Computed values

compound, symmetry, method, average volume per atom [Å³/atom], expt.
YO2, Immm, DFT-PBEsol, 13.2, YO2 (P21/c): volume = 17.16 Å³/atom (diffraction)